DFT results

* Co3PdB2 (Fmm2), NM calculation: PBEsol (remark: doubtful) density of states within about 0.4 eV of the Fermi level 1.268 states/eV per atom
* PbMgSSe (P4/mmm): SevenNet-l3i5 (machine-learned potential) lowest optical phonon at the zone centre (negative if imaginary) -125.2 cm⁻¹
* TlBi2 (P6/mmm): LDA elastic Debye temperature 113.6 K; vs measured: Debye temperature = 104 K (hexagonal AlB2-type, ceramic, calorimetric, relaxation calorimetry)
* BN (P-6m2): PET-MAD-S 1.6 (machine-learned potential) (remark: doubtful: it includes the strain energy of another functional's geometry) formation energy 1.18 eV/atom; vs measured: BN (phase not stated): formation enthalpy = -254.4 kJ/mol (298 K)
* c-ZrO2: rigid-ion Morse (force field) (remark: without LO-TO splitting) highest zone-center phonon frequency 714 cm-1; vs measured: ZrO2 (monoclinic, P21/c): highest zone-centre phonon = 757 cm⁻¹ (highest Raman-active mode, Raman spectroscopy)
* CsBiO2 (R-3m): PBE0@PBE calculated band gap 2.37 eV
* Sc2AlN3 (P-3m1), -1.2% strain applied along the [0001] axis: PBE volume 10.4 Å³/atom
* YNbO4 (P-4m2): rSCAN (remark: doubtful) mean electron effective mass 0.68 m_e